DFT results

LaAuPb (P63mc) / optPBE-vdW / E_form: -0.73 eV/atom
Ti-Sn compound Ti3Sn (Pm-3n) / DFT (r2SCAN) / E_form: -0.32 eV/atom
Ta3ZrC4 (Pmmm) / r2SCAN+SOC / E_form: -0.83 eV/atom
V-Ir-In compound V2Ir3In (P4/mmm) / DFT (PBEsol) / theoretical energy band gap: 0.00 eV
Y-Pd-Cd-Al compound Y2PdCdAl4 (Amm2) / DFT (PBEsol) / E_form: -0.57 eV/atom
Ti3VC2Sb2 (P3m1) / hybrid DFT (HSE06) / electronic density of states near the Fermi level (within about 0.2 eV): 0.380 states/eV per atom
Fr2LuAgBr6 (Fm-3m), +1.5% uniaxial strain along [110] / r2SCAN+D3(BJ)-ATM / cell volume per atom: 34.9 Å3/atom
Sr-Ca-Zn-Ga compound SrCaZnGa (F-43m) / hybrid DFT (HSE06) / cell volume per atom: 27.5 Å3/atom
β1-Cu3Al (Fm-3m) / optPBE-vdW / electronic density of states near the Fermi level (within about 0.2 eV): 0.272 states/eV per atom / mean Fermi velocity ⟨v_F⟩: 11.85 10⁵ m/s
Cd4Hg2S3Te2Se (Cm) / PET-OMAD-S (machine-learned potential) / E_form: -0.37 eV/atom
Sc4Bi2AsTe (Cmmm) / DFT (PBEsol) (remark: without LO-TO splitting) / highest-frequency Γ mode without LO–TO splitting: 252 cm-1
Ti-Nb-Co compound Ti4NbCo (P4/mmm) / mBEEF / net magnetic moment μ: 0.09 μB/atom
silver aluminium selenide (P42/m) / hybrid DFT (HSE06) (remark: doubtful: it includes the strain energy of another functional's geometry) / E_form: -0.73 eV/atom
cobalt gallium germanide (Co2GaGe2) (P-3m1) / MS-B86bl / E_form: -0.24 eV/atom
Rb4I3BrF4 (Amm2) / DFT (r2SCAN) / lowest zone-centre optic mode frequency (negative when imaginary): 30.64 cm-1 / mean clamped-ion dielectric constant: 2.825 / isotropically averaged refractive index n(λ → ∞): 1.681
yttrium niobium nitride (YNbN2) (P63/mmc), +3% equibiaxial strain in (0001) / hybrid DFT (HSE06) / lowest zone-centre optic mode frequency (negative when imaginary): 112.6 cm-1
Pd-Cd-Ag compound Pd2Cd5Ag (Cmmm) / DFT (PBEsol) (remark: without LO-TO splitting) / highest-frequency Γ mode without LO–TO splitting: 177 cm-1
Cu2SnSb (R-3m), on the lattice of Au2SnSb / BEEF-vdW / electronic density of states near the Fermi level (within about 0.2 eV): 0.543 states/eV per atom / mean Fermi velocity ⟨v_F⟩: 7.810 10⁵ m/s
ilmenite CdSnO3 (R-3), +2.4% biaxial strain in the (10-10) plane / DFT (PBEsol) (remark: doubtful) / static ε_r: 13.9
indium gallium arsenide (In4GaAs5) (Imm2) / HISS / theoretical smallest direct gap: 0.795 eV; vs measured: In0.8Ga0.2As (alloy, zinc blende, F-43m): band gap 0.52 eV (film, 300 K, photoluminescence)
tin silicide (SnSi3) (Pmmn), -1.5% equibiaxial strain in (010) / DFT (r2SCAN) / lowest zone-centre optic mode frequency (negative when imaginary): 74.36 cm-1
Sc-Ti-Zn compound Sc2TiZn6 (P6/mmm) / MACE-MPA-0 (machine-learned potential) / B_0: 82 GPa
hexagonal molybdenum phosphide, +1% equibiaxial strain in (0001) / DFT (PBEsol) / electronic density of states near the Fermi level (within about 0.2 eV): 0.413 states/eV per atom / mean Fermi velocity ⟨v_F⟩: 5.955 10⁵ m/s / direction-averaged Drude plasma frequency: 5.439 eV / unscreened plasma energy in the basal plane: 5.181 eV / ħω_p,c: 5.921 eV / (ρλ)_avg over directions: 11.10 10⁻¹⁶ Ω m²
In3AlP3As (Amm2) / r2SCAN+SOC / cell volume per atom: 25.0 Å3/atom
yttrium gallium oxide (Y3GaO6) (Cmc21), P = 12 GPa / DD-r2SCANH+SOC / theoretical energy band gap: 6.91 eV; vs measured: Y3GaO6 (Cmc21) at ambient pressure: band gap 5.49 eV (powder, UV-visible absorption)
copper silver antimonide (CuAgSb) (P4/nmm) / PET-OMat-S (machine-learned potential) / elastic constant C44: 24.49 GPa / isotropic Poisson ratio (VRH): 0.372 / longitudinal sound velocity v_l (polycrystalline): 3.638 km s⁻¹ / transverse acoustic velocity v_T in polycrystalline form: 1.644 km s⁻¹ / θ_D from the mean sound velocity: 207.5 K
SnHgSeTe (P-6m2) / hybrid DFT (HSE06) / electronic density of states near the Fermi level (within about 0.2 eV): 0.116 states/eV per atom
Zn4OS3 (P-43m) / DFT (PBEsol) / E_form: -0.91 eV/atom
barium copper oxide (BaCu2O2) (I41/amd), applied [100]–[001] shear of +4.5% / PET-OMat-S (machine-learned potential) / lowest zone-centre optic mode frequency (negative when imaginary): 50.53 cm-1
H2HgF4 (C2/m) / rVV10 / lowest zone-centre optic mode frequency (negative when imaginary): 78.51 cm-1
MgZnO2 (R3m), at 10 GPa / PET-MAD-S 1.6+D3(BJ) (machine-learned potential) / lattice thermal conductivity at 300 K, averaged over x, y and z: 43.98 W/m·K / lattice contribution to the thermal conductivity normal to the c axis at 300 K: 49.90 W/m·K / κ_ph ∥ c at 300 K: 32.15 W/m·K / lattice thermal conductivity (κ_xx + κ_yy + κ_zz)/3 at 300 K with one isotope per element: 48.23 W/m·K
TaPtS3Se (Pm) / HSE06+D3(BJ) / cell volume per atom: 18.2 Å3/atom